r2SCAN+D3(BJ) predicts that CdCN2 (space group #166) (remark: without LO-TO splitting) has a top zone-centre optical mode of 2052 cm⁻¹.
PET-OMAD-S (machine-learned potential) gives AlZr2Au3 (space group P4/mmm) (remark: without LO-TO splitting) a top zone-centre optical mode of 249 cm⁻¹.
rVV10 predicts that GeSc2STe3 (space group #160) (-1% biaxial strain in the (0001) plane) (remark: without LO-TO splitting) has a top zone-centre optical mode of 272 cm⁻¹.
HSE06 gives SrNi2In2 (space group I4/mmm) (remark: without LO-TO splitting) a top zone-centre optical mode of 181 cm⁻¹.
PBEsol predicts that SnCs2Cl2I2 (space group #139) (+0.8% biaxial strain in the (100) plane) (remark: without LO-TO splitting) has a top zone-centre optical mode of 112 cm⁻¹.
r2SCAN+D3(BJ) predicts that P2Te2S (space group #166) (remark: without LO-TO splitting) has a top zone-centre optical mode of 343 cm⁻¹.
SevenNet-0 (machine-learned potential) gives InBiNa2S4 (space group #10) (remark: without LO-TO splitting) a top zone-centre optical mode of 269 cm⁻¹.
PBEsol gives ordered In1.5Ga1.5N2Sb (space group #156) (remark: without LO-TO splitting) a top zone-centre optical mode of 653 cm⁻¹.
HSE06 predicts that Ti5Te (space group Cmmm) (at 4 GPa) (remark: without LO-TO splitting) has a top zone-centre optical mode of 307 cm⁻¹.
HSE06 gives ordered In0.25Al0.75P0.75Sb0.25 (space group #156) (on the lattice of InGa3P3Sb) (remark: without LO-TO splitting) a top zone-centre optical mode of 457 cm⁻¹.
HSE06 gives Ta3WCo2 (space group Fmm2) (remark: without LO-TO splitting) a top zone-centre optical mode of 360 cm⁻¹.
PBEsol predicts that Cd2Ir3Zr2 (space group #166) (+1.2% uniaxial strain along [1-100]) (remark: without LO-TO splitting) has a top zone-centre optical mode of 202 cm⁻¹.
GAM predicts that Pt2CuAl (space group I4/mmm) (remark: without LO-TO splitting) has a top zone-centre optical mode of 309 cm⁻¹.
rev-vdW-DF2 gives rhombohedral Bi2Te3 (space group #166) (+3% uniaxial strain along [11-20]) (remark: without LO-TO splitting) a top zone-centre optical mode of 135 cm⁻¹. Experiment gives unstrained Bi2Te3 (tetradymite, R-3m) a highest zone-centre phonon of 134 cm⁻¹ (Raman spectroscopy).
vdW-DF2 gives CuLaOTe (space group #129) (on the lattice of AcCuOTe) (remark: doubtful: the cell isn't fully relaxed; without LO-TO splitting) a top zone-centre optical mode of 355 cm⁻¹.
r²SCAN gives ordered In0.8Al0.2Sb0.6As0.4 (space group #44) (remark: without LO-TO splitting) a top zone-centre optical mode of 308 cm⁻¹.
PBEsol predicts that H4PbNCl3 (space group #146) (at 8 GPa) (remark: without LO-TO splitting) has a top zone-centre optical mode of 3288 cm⁻¹.
SevenNet-0+D3(BJ) (machine-learned potential) predicts that Al2MgGeO6 (space group #146) (remark: without LO-TO splitting) has a top zone-centre optical mode of 731 cm⁻¹.
PET-OMat-S (machine-learned potential) gives Co2RuSi2 (space group I4/mmm) (remark: without LO-TO splitting) a top zone-centre optical mode of 517 cm⁻¹.
LDA gives ordered In0.5Al0.25Ga0.25S (space group #121) (remark: without LO-TO splitting) a top zone-centre optical mode of 452 cm⁻¹.
PBEsol predicts that Hg5ZnSe2Te4 (space group P3m1) (on the lattice of Cd5ZnSe2Te4) (remark: without LO-TO splitting) has a top zone-centre optical mode of 186 cm⁻¹.
HSE06 predicts that ordered ZnSiP0.5Sb1.5 (space group #5) (remark: without LO-TO splitting) has a top zone-centre optical mode of 443 cm⁻¹.
PET-MAD-S 1.6 (machine-learned potential) predicts that Pt2KP2 (space group #139) (remark: without LO-TO splitting) has a top zone-centre optical mode of 311 cm⁻¹.
PBEsol gives BaHSBr (space group #186) (remark: without LO-TO splitting) a top zone-centre optical mode of 2614 cm⁻¹.
PBEsol gives BiAgSr (space group #187) (remark: without LO-TO splitting) a top zone-centre optical mode of 148 cm⁻¹.
HSE06 gives Pt7Sc (space group #225) (remark: without LO-TO splitting) a top zone-centre optical mode of 218 cm⁻¹.
SevenNet-0 (machine-learned potential) predicts that Ta4FeCo (space group I422) (+1.5% shear strain between [110] and [001]) (remark: without LO-TO splitting) has a top zone-centre optical mode of 239 cm⁻¹.
r²SCAN gives Sn2LaNaO6 (space group #146) (on the lattice of NaLaTi2O6) (remark: without LO-TO splitting) a top zone-centre optical mode of 881 cm⁻¹.
SevenNet-l3i5 (machine-learned potential) gives ordered In0.5Ga0.5As0.25P0.5Sb0.25 (space group #3) (remark: without LO-TO splitting) a top zone-centre optical mode of 311 cm⁻¹.
r²SCAN gives PtBa3O4 (space group #139) (+1% biaxial strain in the (001) plane, other dimensions held) (remark: without LO-TO splitting) a top zone-centre optical mode of 599 cm⁻¹.
PBEsol predicts that GaCdSc (space group #187) (remark: without LO-TO splitting) has a top zone-centre optical mode of 206 cm⁻¹.
PET-OMat-S (machine-learned potential) gives CuNiLuLa (space group #38) (remark: without LO-TO splitting) a top zone-centre optical mode of 160 cm⁻¹.